{"formula": "TlAsS2", "sg": "Cc", "experiment": "TlAsS2 (lorandite, P21/c): band gap = 2.25 eV (single crystal, polarized optical spectroscopy)", "xc": "HSE06", "theoretical band gap [eV]": 1.90}